Calculations on Nb$_{3}$MoN$_{4}$ (Pmm2) (uniaxial [010] strain of +4.5%) with r²SCAN yield a mean atomic volume of 11.0 Å³/atom. Calculations on NbW$_{2}$MoS$_{8}$ (Pmm2) (-2% isotropic strain within the (010) plane) with GFN1-xTB (tight binding) yield a mean atomic volume of 16.4 Å³/atom. Calculations on Al$_{2}$PAs (R3m) (-1.2% isotropic strain within the (0001) plane) with GFN1-xTB (tight binding) yield a mean atomic volume of 21.1 Å³/atom. With PET-OMat-S (machine-learned potential), we obtain for Pt2PdNiSi4 (Pm) (+1% biaxial strain in the (001) plane) a mean atomic volume of 14.6 Å³/atom. Calculations on B2 SiRu with PET-OMat-S (machine-learned potential) yield a mean atomic volume of 12.7 Å³/atom. With GGA-PBE, we obtain for Ru$_{3}$Ag (Cmmm) a mean atomic volume of 14.7 Å³/atom. With GGA-PBEsol, we obtain for CsAuSe (Cmcm) (+0.75% isotropic strain within the (001) plane) a mean atomic volume of 35.7 Å³/atom. Measurements on unstrained CsAuSe (Cmcm) find a volume of 35.34 Å³/atom (diffraction). Calculations on rock-salt ScP (Fm-3m) with GGA-PBEsol yield a mean atomic volume of 18.1 Å³/atom. Experiment gives ScP (Fm-3m) a volume of 18.74 Å³/atom (diffraction). With GGA-PBE, we obtain for Ag$_{4}$InGe (P$\bar{6}$m2) a mean atomic volume of 19.2 Å³/atom. With r²SCAN, we obtain for chalcopyrite AGSe a mean atomic volume of 24.9 Å³/atom. In experiments on it, the volume is 24.26 Å³/atom (diffraction). With PW91, we obtain for Hf$_{4}$WSi$_{5}$ (R$\bar{3}$m) (under 12 GPa) a mean atomic volume of 17.2 Å³/atom. Calculations on SnSiGe$_{2}$ (P3m1) with PET-MAD-S 1.6 (machine-learned potential) yield a mean atomic volume of 25.1 Å³/atom. With GGA-PBEsol, we obtain for Sc2InAlN4 (P4/mmm) (-1% uniaxial strain along [001]) a mean atomic volume of 10.9 Å³/atom. With r²SCAN+D3(BJ), we obtain for SI (Aea2) a mean atomic volume of 33.1 Å³/atom. With PET-OMAD-S (machine-learned potential), we obtain for Pt4GeSi3 (Pm) a mean atomic volume of 15.2 Å³/atom. Calculations on wurtzite lithium bromide with WC yield a mean atomic volume of 24.7 Å³/atom. Experiment gives LiBr (Fm-3m) a volume of 20.81 Å³/atom (diffraction). Calculations on Cd2Sn2C3 (R3m) with GGA-PBEsol yield a mean atomic volume of 16.6 Å³/atom. Calculations on GaAl3O6 (R3) with GGA-PBEsol yield a mean atomic volume of 8.8 Å³/atom. Calculations on hexagonal titanium diboride with GGA-PBE yield a mean atomic volume of 8.6 Å³/atom. In experiments on it, the volume is 8.59 Å³/atom (diffraction). Calculations on Mg$_{2}$CdSn$_{5}$O$_{8}$ (Pm) (under 4 GPa) with PBE+D3(BJ) yield a mean atomic volume of 15.6 Å³/atom. Calculations on In3P2As (I-4m2) with PBEsol+D3 yield a mean atomic volume of 26.3 Å³/atom. With GGA-PBEsol, we obtain for TaNb$_{2}$PO$_{10}$ (P4mm) a mean atomic volume of 16.6 Å³/atom. With GFN1-xTB (tight binding), we obtain for Li$_{3}$Ti$_{8}$O$_{16}$ (P$\bar{4}$m2) a mean atomic volume of 8.6 Å³/atom. With GGA-PBEsol, we obtain for K3NaCrCl6 (R-3m) a mean atomic volume of 28.2 Å³/atom. Calculations on lithium aluminum oxide (R3m) with r²SCAN yield a mean atomic volume of 8.9 Å³/atom. Measurements on LiAlO2 (P41212) find a volume of 10.43 Å³/atom (345 K, diffraction). With PET-MAD-S 1.6 (machine-learned potential), we obtain for Hf$_{3}$ZrCN$_{3}$ (Pmm2) (-3% isotropic strain within the (001) plane) a mean atomic volume of 11.5 Å³/atom. With AM05, we obtain for CdHgSTe (P3m1) (+2.4% uniaxial strain along [0001]) a mean atomic volume of 29.7 Å³/atom. With GGA-PBE, we obtain for Cd$_{2}$BiTaO$_{6}$ (R$\bar{3}$) a mean atomic volume of 14.2 Å³/atom. With GGA-PBEsol, we obtain for GaAlAs$_{2}$ (Cm) (uniaxial [100] strain of -0.75%) a mean atomic volume of 22.9 Å³/atom. Calculations on simple cubic antimony with GGA-PBE yield a mean atomic volume of 29.9 Å³/atom. Experimentally, Sb (Pm-3m) has a volume of 31.55 Å³/atom (diffraction). Calculations on Ta$_{2}$NbCN$_{2}$ (Pm) (+3% isotropic strain within the (100) plane) with GGA-PBE yield a mean atomic volume of 12.3 Å³/atom. Calculations on table salt (uniaxial [001] strain of +1%) with revPBE yield a mean atomic volume of 24.6 Å³/atom. Experimentally, unstrained NaCl (Fm-3m) has a volume of 21.99 Å³/atom (293 K, diffraction).